{"compound": "tetragonal Si5GeC2", "space_group": "P-42m, tetragonal", "method": "LDA", "volume [Å³ per atom]": 14.4}
{"compound": "hexagonal close-packed zinc", "method": "PBE+D4", "volume [Å³ per atom]": 14.6, "expt.": "volume 15.21 Å³/atom (diffraction)"}